Computed values

According to PET-OMat-S (machine-learned potential), PdS in P42/mmc has a shear modulus (VRH average) of 20.62 GPa, an E_VRH of 57.69 GPa, an elastic stiffness coefficient c11 of 127.2 GPa, an elastic stiffness coefficient c12 of 45.70 GPa, an elastic stiffness coefficient c13 of 103.4 GPa and an elastic stiffness coefficient c33 of 205.5 GPa.
According to mBJ, CaMnC2O6 in R-3 (on the lattice of CaMgC2O6) has a m_e* of 2.01 m_0.
According to GGA-PBE, PdCoOS in R3m (+2.4% uniaxial strain along [0001]) has a volume of 13.3 Å³ per atom.
According to GFN1-xTB (tight binding), GeSi11 in Cm (+1.2% biaxial strain in the (001) plane) has a m_e* of 0.38 m_0.
At the GGA-PBEsol level, Fe4Ni3Pt in P4/mmm shows a density of electronic states g(E) within roughly 0.2 eV on either side of the Fermi level of 0.653 states/eV per atom, a near-E_F spin polarization of -35.06 % and a maximum spin magnetic moment on a single atom of 2.625 μB.
According to r²SCAN, Cu2Cd5 in P63/mmc (-0.75% uniaxial strain along [0001]) has a density of electronic states g(E) within roughly 0.4 eV on either side of the Fermi level of 0.242 states/eV per atom.
At the WC level, PbSb in P6/mmm (on the lattice of SnSb) shows a density of electronic states g(E) within roughly 0.2 eV on either side of the Fermi level of 0.531 states/eV per atom and an average band velocity magnitude at E_F of 13.48 10⁵ m/s.
According to PBE+D3(BJ), H4CaMgO4 in C2/m has an E_f of -1.86 eV atom⁻¹.
At the GGA-PBEsol level, NiRu in R-3m ((0001) in-plane biaxial strain of +1.2%) shows a theoretical bandgap of 0.00 eV.
At the GGA-PBE level, CNbV in P3m1 shows a volume of 12.6 Å³ per atom.
At the DFT-LDA level, Mn2SSe in C2/m (+1.6% uniaxial strain along [001], other dimensions held) shows a net magnetization of 0.00 μB per atom.
At the r²SCAN level, ordered CdSe0.5Te0.5 in P-3m1 shows an E_f of -0.50 eV atom⁻¹.
At the PET-OMAD-S (machine-learned potential) level, Hf2Nb5N7 in C2/m (remark: without LO-TO splitting) shows a highest Γ-point phonon frequency of 620 cm-1.
At the DFT-LDA level, O4TaY in P-4m2 shows a m_h* (harmonic average over directions) of 1.399 m_0.
According to HSE06@PBE, ordered Ge0.5Si0.5O2 in C2 (+2.4% [100] uniaxial strain) has a theoretical bandgap of 5.53 eV.
According to SCAN, delta-NTi (+2.4% biaxial (111) strain at constant perpendicular cell length) has a density of electronic states g(E) within roughly 0.2 eV on either side of the Fermi level of 0.425 states/eV per atom and an average band velocity magnitude at E_F of 7.033 10⁵ m/s.
At the GGA-PBEsol level, an ultrathin sheet of S2Se2SiSn (+6% in-plane biaxial strain) (remark: doubtful) shows a m_h* (harmonic average over directions) of 0.489 m_0.
According to r2SCAN+D3(BJ), ordered In0.5Ga0.5Se in R3m (+4.5% strain along the [1-100] axis, no transverse cell relaxation) (remark: without LO-TO splitting) has a highest Γ-point phonon frequency of 259 cm-1.
According to HSE, MnPSe3 in R-3 (under 2 GPa) has a net magnetization of 0.00 μB per atom.
At the r²SCAN level, HfO4V in P21/c (remark: doubtful: it includes the strain energy of another functional's geometry) shows an E_f of -3.20 eV atom⁻¹.
At the PET-MAD-S 1.6 (machine-learned potential) level, CN2Ta2W in Pm ((010) in-plane biaxial strain of -1.2%) shows an E(ε) − E(0) of 7.033 meV per atom and a ⟨σ_∥⟩ (tension positive) of -7.981 GPa.
At the DFT-LDA level, CsI3Mn in P63/mmc ((0001) in-plane biaxial strain of +1%) shows a maximum spin magnetic moment on a single atom of 4.697 μB. Experimentally, unstrained CsI3Mn (P63/mmc) has an ordered moment of 3.7 μB (for Mn, at a low temperature, by neutron scattering).
At the GGA-PBEsol level, Cu2FP in R-3m (under 2 GPa) shows a volume strain ε_V of -2.004 %.
According to GGA-PBEsol, PTa in I41md (-0.8% [100] uniaxial strain) has an E(ε) − E(0) of 0.835 meV per atom and a uniaxial stress (tension positive) of -2.063 GPa.
According to r2SCAN+rVV10, Br2CrO2Ti in Pmm2 has a net magnetization of 0.67 μB per atom.
According to rVV10, ordered Hf0.5Ti0.5O2 in R-3m (under 20 GPa) has a m_e* of 0.92 m_0.
According to PET-OMAD-S (machine-learned potential), AsGa6P5 in C222 has a B_0 of 75 GPa.
At the GGA-PBEsol level, LiO4V2 spinel shows a net magnetization of 0.37 μB per atom.
According to r2SCAN+rVV10, AlB3N2Sb2 in Pmm2 has a density of electronic states g(E) within roughly 0.2 eV on either side of the Fermi level of 0.283 states/eV per atom.
At the GGA-PBEsol level, BiK2O6Ta in Fm-3m (remark: without LO-TO splitting) shows a highest Γ-point phonon frequency of 823 cm-1.
According to r²SCAN, BGaIn2P4 in Pm has an E_f of -0.16 eV atom⁻¹.
At the r²SCAN level, NiCu7In4 in P-3m1 (at 12 GPa) shows a volume of 13.5 Å³ per atom.